First-principles data

formula, symmetry, case, theory, atomic volume [Å3/atom], experiment
rutile GeO2, P42/mnm, biaxially strained by +1% in the (001) plane, r2SCAN, 9.5, unstrained GeO2 (P42/mnm): volume = 9.21 Å³/atom (diffraction)
FePt2Ni, P4/mmm, -, PBE, 13.8, -
VRh3, Pm-3m, [001] axis strained uniaxially by +2.4%, PBEsol, 13.5, unstrained VRh3 (Pm-3m): volume = 13.66 Å³/atom (diffraction)
Si3Ge2Sn, Imm2, biaxially strained by +0.5% in the (001) plane, PET-OMat-S (machine-learned potential), 23.9, -
Zr4Al3, P6/mmm, -, PBEsol, 19.3, -
HfMo2N3, C2/m, [010] axis strained uniaxially by -0.8%, r2SCAN, 10.6, -
ordered InGa0.5Al0.5Se3, R3, -, PBEsol, 23.0, -
PbSrTi2O6, P4mm, -, PET-OMat-S (machine-learned potential), 12.7, -
Pt4In5Ga3, P-43m, -, PBEsol, 20.0, -
Ru3Ni, Immm, -, PET-OMat-S (machine-learned potential), 13.3, -
Pt2TiCu9, P4/mmm, -, PW91, 12.9, -
TiTaW, Imma, [001] axis strained uniaxially by -1.2%, PBEsol, 16.6, -
RhIrO4, Cmmm, at 8 GPa, PET-OMAD-S (machine-learned potential), 10.1, -
Sr3TiMoO7, I4mm, biaxially strained by +2% in the (100) plane, PET-OMat-S (machine-learned potential), 14.1, -
ordered Hf0.5Ti0.5N, P4/mmm, -, PBE, 10.8, -
GdNiSb, F-43m, -, r2SCAN, 21.6, -